How well do first-principles methods describe C4H5N3I2 (P-1)?

Volume: calculated: r²SCAN+rVV10 13.82 Å³/atom | lab: 14.32 Å³/atom (150 K, diffraction)